Simulation summary

YTaSe4 in C2/c | DFT-PBE | volume: 25 Å³ per atom
cubic LuH2 | WC | volume: 10 Å³ per atom; vs experimental value: volume 10.62 Å³/atom (diffraction)
InGa5P3As3 in Cm, -0.75% biaxial strain in the (001) plane | GFN1-xTB (tight binding) | volume: 23 Å³ per atom
Cs2RbI3 in I4/mmm, -1.5% uniaxial strain along [001] | DFT-PBE | volume: 58 Å³ per atom
ordered Sn0.5Ge0.25Si0.25O2 in I-4, tetragonal | MACE-MPA-0 (machine-learned potential) | volume: 10 Å³ per atom
WHfSi in P3m1, trigonal | vdW-DF2 | volume: 19 Å³ per atom
In4As3Sb in Cm | DFT-PBEsol | volume: 30 Å³ per atom
ordered Cd0.5Zn0.5Se in P-4m2, tetragonal | AM05 | volume: 26 Å³ per atom
η2-CuAl in C2/m, monoclinic, (001)-plane biaxial strain: +1% | DFT-PBEsol | volume: 14 Å³ per atom; vs experimental value: unstrained CuAl (C2/m): volume 14.03 Å³/atom (diffraction)
Sn2HfRuO6 in C2/m | SevenNet-l3i5 (machine-learned potential) | volume: 13 Å³ per atom
Al2Se2Te in R3m, rhombohedral | optB88-vdW | volume: 24 Å³ per atom
Zn3S2Se in P3m1, trigonal, (0001)-plane biaxial strain: +3% | DFT-PBEsol | volume: 21 Å³ per atom
Sn3Al5Au4 in P-42m, tetragonal | DFT-PBE | volume: 21 Å³ per atom
GaSc2YN4 in P1, triclinic | DFT-PBEsol | volume: 12 Å³ per atom
ordered MgSn0.5Ge0.5N2 in Pc, monoclinic, (100)-plane biaxial strain: -0.75% | DFT-PBE | volume: 13 Å³ per atom
BiSe2 in C2/m | PBE+D3(BJ) | volume: 27 Å³ per atom
ordered Hf0.25Zr0.5Ti0.25O2 in Pm, monoclinic, (010)-plane biaxial strain: -1% | DFT-PBE | volume: 11 Å³ per atom
PbMg2 in Fm-3m, cubic, uniaxial strain ε = +1% along [110] | DFT-PBEsol | volume: 27 Å³ per atom; vs experimental value: unstrained PbMg2 (Fm-3m): volume 26.38 Å³/atom (293 K, diffraction)
Ni2Sr3O5 in Immm, orthorhombic, (100)-plane biaxial strain: -2.4% | DFT-PBE | volume: 14 Å³ per atom
SnSi4C3Ge2 in P3m1, trigonal | GFN1-xTB (tight binding) | volume: 15 Å³ per atom
GaInO3 in I4/mcm, tetragonal, at 5 GPa | DFT-PBEsol | volume: 11 Å³ per atom; vs experimental value: GaInO3 (P63/mmc) at ambient pressure: volume 11.42 Å³/atom (diffraction)
SnGe3Se8 in P-4 | DFT-PBEsol | volume: 28 Å³ per atom
ordered RuGe0.25Si0.75 in R3, rhombohedral | PET-OMat-S (machine-learned potential) | volume: 14 Å³ per atom
NaCl-type GaP | RPBE+D3 | volume: 17 Å³ per atom; vs experimental value: GaP (F-43m): volume 20.24 Å³/atom (diffraction)